DFT results

We ran PBE on Ba<sub>2</sub>BiSbO<sub>6</sub> (Fm-3m) and found that its atomic volume is 16.3 Å³/atom. Experimentally, it has a volume of 15.79 Å³/atom (diffraction).

When SnO2 (P3221) is calculated with LDA, the atomic volume is 15.4 Å³/atom. In experiments on SnO2 (P42/mnm), the volume is 11.92 Å³/atom (diffraction).

We ran PBE+U on lutetium europium silicide (Lu<sub>3</sub>Eu<sub>2</sub>Si<sub>3</sub>) (P6<sub>3</sub>/mcm) and found that its atomic volume is 25.6 Å³/atom.

We ran PBE on t-zirconia (+2.4% biaxial strain in the (001) plane) and found that its atomic volume is 12.0 Å³/atom. As measured, unstrained ZrO2 (P42/nmc) has a volume of 11.16 Å³/atom (diffraction).